Simulation summary

## WNbInN4 (Cm)
r²SCAN results
density: 8.52 g/cm³
cohesive energy: 5.70 eV/atom

## CaMgBe4P4 (P2/m)
AFQMC on cohesion (against r²SCAN) results
correction by AFQMC to the cohesive energy: -0.08 eV per atom

## Th3Se2S (Immm)
r²SCAN results
bulk modulus: 110 GPa

## high-pressure clinoenstatite (MgSiO3) (C2/c)
r²SCAN results
electronic permittivity by r2SCAN: 2.78
lab value: MgSiO3 (Pbca): electronic permittivity 2.66 (along c, 60 K, polarised infrared reflectance)

## Nb2Se (C2/m)
the RPA on the bulk modulus (on r²SCAN's orbitals) results
bulk modulus by the RPA: 131 GPa

## CaTiO3 (R3c)
r²SCAN results
shear modulus: 79 GPa
Young's modulus: 201 GPa
lab value: CaTiO3 (perovskite, Pnma): shear modulus 104 GPa (isotropic aggregate value)

## Li2Mn2GeO5 (Cmc21)
r²SCAN results
largest atomic moment: 3.85 μB
magnetisation: 0.00 T
lead of parallel spins over the best other order: -154 meV per magnetic atom

## CoMgCuO3 (P2_1/m), no spin
r²SCAN+U results
density: 5.58 g/cm³

## Mg4B3H4O6F (P2)
r²SCAN+rVV10 results
bulk modulus: 68 GPa

## Ag2SeO3 (P2_1/c)
a fit to the RPA's screening (on r²SCAN's bands) results
inverse range of the screening: 1.41 Å⁻¹

## Fe6GaAl5 (Cmmm), (110) surface
r²SCAN results
surface energy: 2.12 J/m²

## LuMn4Si3 (Cmcm), element: N
r²SCAN results
mean binding energy of N in the voids: 1.83 eV
swelling on filling with N: 3.6 %
energy above rivals once filled with N: 161 meV per atom
size of the change of volume for each N atom added: 4 Å³